First-principles data

With DFT-PBE, we obtain for pyrophanite (MnTiO3) (R-3) a calculated band-gap energy of 1.4 eV.

With DFT-r2SCAN, we obtain for Mn2InAsTe (I4mm, no. 107) a total magnetic moment per atom of 0.0 μB/atom.

Calculations on manganic fluoride (MnF3) (Pm-3m, no. 221) with r2SCAN+U yield a maximum on-site magnetic moment of 3.47 Bohr magnetons, a magnetic polarization J of 0.83 T, an absolute value of the spin polarization at EF of 100 % and a lowest energy among non-FM spin configurations, referenced to FM of 137 meV per magnetic atom. In the lab, MnF3 (monoclinic, C2/c) shows an ordered moment of 4 μB (for Mn, 4.2 K).

With r2SCAN+U, we obtain for YCoI4F (P-42c) a volume per atom of 41 Å³ per atom.

Calculations on spinel sodium wolframate (compare: elements) with DFT-PBEsol yield a PBEsol equilibrium volume of 13.49 Å³ per atom and an E_form at the PBEsol level of -2.172 eV atom⁻¹. When it is measured, the volume is 13.59 Å³/atom (298 K, diffraction) and the formation enthalpy is -1547 kJ/mol (cubic, 298 K).

Calculations on IrPSe (R3, no. 146) with DFT-r2SCAN yield an enthalpy of formation of -0.8 eV atom⁻¹.

Calculations on rubidium hexafluorostannate(IV) (Rb2SnF6) (P-3m1, no. 164) with DFT-r2SCAN yield a bulk modulus K of 29 GPa.

Calculations on ordered In0.5Al0.5Sb (I-42d, no. 122) with r2SCAN+rVV10 yield an enthalpy of formation of -0.2 eV atom⁻¹.

With r2SCAN+rVV10, we obtain for Fe3Br2Cl4 (P31m) an enthalpy of formation of -1.0 eV atom⁻¹.

Calculations on RbCr(CO3)(OH)2 (Cmcm, no. 63) with r2SCAN+U yield a volume per atom of 12 Å³ per atom.

Calculations on barium fluorotitanate (BaTiF6) (P4_2/mcm, no. 132) with DFT-r2SCAN yield a mass density of 3.94 g cm⁻³, a formation energy with respect to competing phases of 39 meV per atom and an atomization energy per atom of 5.43 eV atom⁻¹.

Calculations on NaTaO2 (P6_3/mmc, no. 194) with DFT-r2SCAN yield a volume per atom of 11 Å³ per atom.